Calculations on ZrV3O9 [C2] with r2SCAN+U yield a B0 of 77 GPa. With derived from the RPA on the spins' coupling (on r2SCAN+U's orbitals), we obtain for Sr2MnTeO6 [P21/c] an EFM − E_AFM for the lowest antiparallel configuration (RPA) of 16 meV per magnetic atom. Calculations on RhZn5 [Immm] with r²SCAN yield a V/N of 14 Å3/atom. With HSE, we obtain for O5SbV [C2/c] a calculated lowest direct bandgap of 3.63 eV, a density of 4.15 g cm⁻³ and a decomposition energy ΔEd (compound minus competing phases) of -24 meV/atom. With HSE, we obtain for B2Ba2O5 [P21/c] a calculated Eg of 5.7 eV. With r²SCAN, we obtain for La2Ni [C2/m] a formation energy per atom of -0.2 eV/atom. Calculations on zinc-blende InP with r²SCAN yield a formation energy per atom of -0.4 eV/atom. In experiments on it, the formation enthalpy is -88.7 kJ/mol (298 K). Calculations on MgIn2Cl4 [Pbam] with r²SCAN yield a magnetic moment per atom of 0.0 Bohr magnetons per atom. With r2SCAN+rVV10, we obtain for the (001) face of CdGeP2 chalcopyrite a surface energy of 1.0 J/m2. Calculations on wolframite-type MoO4Zn with DD-r2SCANH with spin-orbit coupling yield a calculated Eg of 4.0 eV. As measured, it has an optical gap of 3.17 eV (at an unstated temperature, by optical absorption, on a powder of microcrystals). Calculations on LiNi2H3P4O14 [Cc] with r2SCAN+U yield a density of 3.04 g cm⁻³ and a decomposition energy ΔEd (compound minus competing phases) of -9 meV/atom. With r2SCAN+U, we obtain for rhombohedral perovskite CuLaO3 a density of 7.21 g cm⁻³ and a decomposition energy ΔEd (compound minus competing phases) of 14 meV/atom. With diffusion Monte Carlo on cohesion (with LDA's fixed nodes), we obtain for MgBeSi2P4 [I-4] a DMC atomization energy per atom of 3.93 eV/atom. With r2SCAN+rVV10, we obtain for Pb3SnTe4 [Pm-3m] a formation energy per atom of -0.4 eV/atom. Calculations on the (110) face of Ni5P2Th [Immm] (NSP calculation) with r²SCAN yield a surface energy of 1.6 J/m2. With r²SCAN, we obtain for the (001) surface of ZrNbP [Pnma] a workfunction of 3.9 eV. Calculations on Bi5RbTi3 [P6/mmm] (NSP calculation) with r2SCAN+rVV10 yield a formation energy per atom of -0.4 eV/atom. Calculations on BNi6Sc2 [Fm-3m] with the RPA on formation and cohesion (on r2SCAN's orbitals) yield an E_coh (RPA) of 4.78 eV/atom and an energy of formation from the elements within the RPA of -0.45 eV/atom. With r2SCAN+U, we obtain for Na2Ni7O14 [P-1] a magnetic moment per atom of 0.0 Bohr magnetons per atom. Calculations on MnFeB3 [Cmcm] with r²SCAN yield a modulus of rigidity of 171 GPa and an E of 409 GPa. Calculations on Ni3Sb [Pmmn] with r²SCAN yield a B0 of 188 GPa. Calculations on the (0001) face of CoNb4S8 [P63/mmc] with r2SCAN+rVV10 yield a surface energy of 0.7 J/m2. With HSE, we obtain for CeNa2O4Rb2 [C2/m] a calculated lowest direct bandgap of 3.64 eV, a density of 4.15 g cm⁻³ and a decomposition energy ΔEd (compound minus competing phases) of -1 meV/atom. Calculations on the (210) surface of Cr3Si [Pm-3n] (no spin) with GGA-PBEsol yield a surface energy of 3.4 J/m2.